Task: estimate the r2SCAN+rVV10 result for ilmenite-type LiTaO<sub>3</sub>.
Answer: average volume per atom 11.0 A^3/atom
In the lab, LiTaO3 (R3c) shows a volume of 10.56 Å³/atom (diffraction).

Q: What does r²SCAN give for Ca4HF7 (Pm)?
A: The average volume per atom is 12.1 A^3/atom.